Computed values

Calculations on CuNi<sub>2</sub>Ru in P-6m2 (+1% biaxial strain in the (11-20) plane) with r2SCAN+rVV10 yield an average volume per atom of 12 Å3/atom. Calculations on HfZnS<sub>3</sub> in R-3c with DFT-HSE06 yield an average volume per atom of 21 Å3/atom. Calculations on MgZnS2 in I-42d (+3% uniaxial strain along [110]) with DFT-PBEsol yield an average volume per atom of 21 Å3/atom. With DFT-r2SCAN, we obtain for orthorhombic BeSiN2 in Pna21 (at 10 GPa) an average volume per atom of 8 Å3/atom. In experiments on BeSiN2 (Pna21) at ambient pressure, the volume is 8.36 Å³/atom (diffraction). Calculations on Zn<sub>3</sub>HgMgSe<sub>5</sub> in R3m with PET-MAD-S 1.6 (machine-learned potential) yield an average volume per atom of 25 Å3/atom. Calculations on MgLa<sub>3</sub>N in P4/mmm with DFT-r2SCAN yield an average volume per atom of 27 Å3/atom. Calculations on GaSc<sub>3</sub>N<sub>4</sub> in Pmmm (+2.4% biaxial strain in the (010) plane) with DFT-r2SCAN yield an average volume per atom of 11 Å3/atom. With PET-MAD-S 1.6 (machine-learned potential), we obtain for Nb<sub>4</sub>TaN<sub>5</sub> in P-6m2 an average volume per atom of 11 Å3/atom. Calculations on Al<sub>2</sub>GaAsP<sub>2</sub> in Cm with DFT-r2SCAN yield an average volume per atom of 21 Å3/atom. With vdW-DF3-opt1, we obtain for Al<sub>3</sub>CuTi<sub>2</sub> in Cmmm an average volume per atom of 15 Å3/atom. Calculations on PdTe (palladium monotelluride) in Cmcm with HISS+SOC yield an average volume per atom of 23 Å3/atom. In the lab, PdTe (P63/mmc) shows a volume of 21.17 Å³/atom (diffraction). Calculations on GaPtFeMn in F-43m with BLYP yield an average volume per atom of 14 Å3/atom. Calculations on GaZn<sub>2</sub>Nb in P4/mmm (-1.5% uniaxial strain along [100]) with BEEF-vdW yield an average volume per atom of 15 Å3/atom. With PET-MAD-S 1.6 (machine-learned potential), we obtain for MgCO<sub>3</sub> (magnesium carbonate) in P321 (-1% uniaxial strain along [0001]) an average volume per atom of 9 Å3/atom. As measured, unstrained MgCO3 (R-3c) has a volume of 9.32 Å³/atom (diffraction). Calculations on GaPOS<sub>3</sub> in P1 with vdW-DF yield an average volume per atom of 22 Å3/atom. Calculations on TiHf<sub>3</sub>Ba<sub>4</sub>O<sub>12</sub> in Amm2 with MACE-MPA-0 (machine-learned potential) yield an average volume per atom of 15 Å3/atom.